According to rVV10, Hf<sub>3</sub>SSe<sub>5</sub> [P3m1] has an elastic stiffness c13 of 11.32 GPa, an elastic stiffness c33 of 43.18 GPa, an elastic stiffness c44 of 10.91 GPa and a ν<sub>VRH</sub> of 0.235.
According to DFT (PBEsol), Ag₂CeCl₆Cs [R3, rhombohedral] (at the lattice parameters of CsNa₂CeCl₆) (remark: without LO-TO splitting) has an ω<sub>max</sub>(Γ) of 243 cm^-1.
According to r2SCANh, magnesium zirconate [R-3] has a calculated minimum vertical band gap of 6.018 eV.
According to PET-OMat-S (machine-learned potential), Ta6CN5 [R32] (remark: without LO-TO splitting) has an ω<sub>max</sub>(Γ) of 689 cm^-1.
At the SCAN level, Ta<sub>4</sub>RhAu<sub>3</sub> [I4/mmm] (remark: doubtful: it includes the strain energy of another functional's geometry) shows an alloy formation enthalpy from the P4/mmm parent compounds TaRh and TaAu of -13.83 meV/atom.
Measurements on unstrained SiO2 (P41212) find a volume of 14.27 Å³/atom (diffraction). According to DFT (PBEsol), alpha-cristobalite SiO2 [P41212] (+1% uniaxial strain along [001]) has a cell volume per atom of 15.0 Å³/atom.
According to HISS, InCl<sub>2</sub>Br [C2/m] (+1.5% shear strain between [010] and [001]) has a calculated minimum vertical band gap of 5.149 eV.
At the r2SCAN meta-GGA level, Sr<sub>2</sub>PtPd<sub>3</sub> [R-3m] (-1.6% biaxial strain in the (10-10) plane) shows a density of states within about 0.2 eV of the Fermi energy of 0.442 states/eV per atom, an E<sub>strain</sub> of 5.464 meV/atom and an average in-plane stress (σ<sub>xx</sub> + σ<sub>yy</sub>)/2 (tensile > 0) of -2.759 GPa.
At the HSE06 hybrid DFT level, HfAu<sub>2</sub> [P6/mmm] shows a ΔE<sub>f</sub> of -0.44 eV/atom.
At the vdW-DF-cx level, NaNbS<sub>3</sub> [R-3] shows a cell volume per atom of 22.4 Å³/atom.
According to MACE-MPA-0 (machine-learned potential), LaTiBN [P4/nmm] has a modulus of rigidity (Hill average) of 51.46 GPa, a polycrystalline Young's modulus (Hill) of 136.8 GPa, an elastic stiffness c11 of 197.0 GPa, an elastic stiffness c12 of 132.9 GPa, an elastic stiffness c13 of 93.52 GPa and an elastic stiffness c33 of 180.2 GPa.
According to r2SCAN+rVV10, galena (PbS) [Fm-3m] (+1.5% uniaxial strain along [110]) has a lowest zone-center optical phonon frequency (negative if imaginary) of 42.18 cm^-1.